Calculated properties

- Li2PbMgP2O8 (P-3): SevenNet-0 (machine-learned potential) elastic modulus C44 44.94 GPa, isotropic Poisson ratio (VRH) 0.283, polycrystalline P-wave velocity 5.528 km s⁻¹, transverse sound velocity vt of the polycrystalline aggregate 3.040 km s⁻¹, Debye temperature ΘD from the average sound velocity 450.9 K
- ZnLiCsF4 (P4/mmm): r2SCAN density ρ 4.133 g/cm^3, average nearest-neighbor distance 2.162 Å, lattice constant a 4.037 Å, lattice constant c 6.933 Å, mean Zn-site bond distance (CN = 6) 1.996 Å
- cubic Laves phase PbAu2, biaxially strained by +0.8% in the (001) plane: PET-OMAD-S (machine-learned potential) strain energy per atom 0.197 meV atom⁻¹, average in-plane stress (σxx + σyy)/2 (tensile > 0) 0.229 GPa
- LiCa4GaAs4 (Cm), +2.4% uniaxial strain along [001], other dimensions held: PBE average nearest-neighbor distance 2.696 Å, shortest As–X distance (X in the first shell) 2.481 Å, longest As–X distance (X = first-shell neighbor) 3.126 Å
- YAlN2 (R-3m): PET-OMat-S (machine-learned potential) lowest optical phonon frequency at Γ (imaginary shown as negative) 155.6 cm⁻¹
- IrCo3 (P-6m2): PBEsol atomic volume 11.7 Å^3/atom
- Al4Sb3As (Amm2): PET-OMAD-S (machine-learned potential) GH 30.07 GPa, VRH Young's modulus 75.93 GPa
- LiC (Immm), (001) biaxial strain, ε∥ = +4.5%, ε⊥ = 0: MACE-MPA-0 (machine-learned potential) lowest optical phonon frequency at Γ (imaginary shown as negative) 228.9 cm⁻¹
- InBi (Pmmn): vdW-DF2 heat of formation 0.04 eV atom⁻¹
- rutile SnO2 (P42/mnm), +1.5% uniaxial strain along [001]: CHGNet 0.3.0+D3(BJ) (machine-learned potential) (remark: without LO-TO splitting) highest phonon wavenumber at q = 0 (without LO–TO splitting) 652 cm⁻¹; vs measured: unstrained SnO2 (rutile, P42/mnm): highest zone-centre phonon = 782 cm⁻¹ (single crystal, B2g, Raman active)
- Cd6S3SeTe2 (P3m1), uniaxially strained by -1.5% along [11-20]: PBEsol lattice constant a 4.316 Å, lattice constant c 21.21 Å, density ρ 5.421 g/cm^3, average nearest-neighbor distance 2.605 Å, shortest Se–X distance (X in the first shell) 2.619 Å, longest Se–X distance (X = first-shell neighbor) 2.638 Å
- ordered CdSe0.5Te0.5 (P3m1): LDA atomic volume 30.2 Å^3/atom
- In2Ga3AlP6 (Cm), at 3 GPa: r2SCAN+D3(BJ) calculated band gap 0.00 eV
- NiCoSi4 (P4/mmm), uniaxially strained by +1% along [001]: PBE (remark: without LO-TO splitting) highest phonon wavenumber at q = 0 (without LO–TO splitting) 399 cm⁻¹
- PbZnNa2O4 (I-4m2), pressurized to 3 GPa: PBEsol atomic volume 11.6 Å^3/atom
- AgCuGeTe3 (Cm): revTPSS electronic DOS in a window of about ±0.2 eV centered on the Fermi energy 0.199 states/eV per atom
- AlLu4LiS8 (F-43m): PBEsol electron effective mass m* 0.39 m₀
- Co3La2 (Cmce): PBEsol longest La–X distance (X = first-shell neighbor) 3.597 Å
- TiPbSr2O6 (P4/mmm): PBEsol GH 81.52 GPa, VRH Young's modulus 206.7 GPa, elastic modulus C11 283.9 GPa, elastic modulus C12 83.14 GPa, elastic modulus C13 79.60 GPa
- HgInO (Cmme): PBE heat of formation -0.13 eV atom⁻¹
- MoW3S8 (Imm2), +1.6% biaxial strain in the (001) plane: PBE+D3(BJ) calculated band gap 0.92 eV; vs measured: Mo0.25W0.75S2 (alloy, P63/mmc): band gap = 2.27 eV (1 layer, 300 K, scanning tunnelling spectroscopy)
- orthorhombic tridymite (SiO2) (C2221), uniaxially strained by +0.75% along [100]: PBE lattice constant a 5.071 Å, b 8.906 Å, lattice constant c 8.395 Å, density ρ 2.105 g/cm^3, average nearest-neighbor distance 1.621 Å, shortest Si–X distance (X in the first shell) 1.616 Å; vs measured: SiO2 (C2221): a = 5.034, b = 8.755, c = 8.212 Å (diffraction, on the paper's own axes); unstrained SiO2 (α-tridymite, C2221): density = 2.26 g/cm³ (natural mineral)
- tetragonal TiPbO3 (P4mm), uniaxially strained by +1.6% along [110]: PBEsol lowest optical phonon frequency at Γ (imaginary shown as negative) 73.04 cm⁻¹, average electronic part of the relative permittivity 7.369, n∞ (orientational average) 2.715; vs measured: unstrained TiPbO3 (P4mm): electronic permittivity = 7 (300 K); unstrained TiPbO3 (tetragonal, P4mm): refractive index = 2.75 (at 589 nm)
- PbGeO2 (P4mm): rev-vdW-DF2 hole conductivity effective mass (directional harmonic mean) 1.161 m₀, GH 19.60 GPa, VRH Young's modulus 50.94 GPa, elastic modulus C11 86.57 GPa, elastic modulus C12 82.36 GPa
- SnCdCu2O4 (P-3m1), (11-20) biaxial strain, ε∥ = +1.6%, ε⊥ = 0: MACE-MPA-0 (machine-learned potential) strain energy per atom 5.972 meV atom⁻¹, average in-plane stress (σxx + σyy)/2 (tensile > 0) 3.799 GPa
- Sn2SbI (P-6m2): LDA (remark: doubtful: differences from other cells or methods may come from unequal k-meshes, smearings or other settings) elastic modulus C44 26.20 GPa
- wurtzite GaSb (P63mc): r2SCAN+D3(BJ) (remark: without LO-TO splitting) highest phonon wavenumber at q = 0 (without LO–TO splitting) 228 cm⁻¹; vs measured: GaSb (F-43m): highest zone-centre phonon = 226 cm⁻¹ (by Raman scattering, on a bulk sample)
- Nb3HfO8 (C222): r2SCAN density ρ 6.496 g/cm^3, average nearest-neighbor distance 2.020 Å, lattice constant a 5.723 Å, b 9.131 Å, lattice constant c 5.726 Å, mean Nb-site bond distance (CN = 6) 2.062 Å
- ZrSiGeC (R3m): PBE atomic volume 18.9 Å^3/atom
- Ti3Sr2BaO9 (P-3m1), biaxially strained by +1% in the (11-20) plane: SevenNet-0 (machine-learned potential) atomic volume 12.7 Å^3/atom
- AgInAsCl (P3m1), +1% biaxial strain in the (0001) plane: LDA atomic volume 26.8 Å^3/atom
- GeSiN2O (Cm), -2.25% biaxial strain in the (001) plane: PBE lattice constant a 5.543 Å, b 8.962 Å, lattice constant c 5.060 Å, density ρ 3.825 g/cm^3, average nearest-neighbor distance 1.712 Å, shortest O–X distance (X in the first shell) 1.633 Å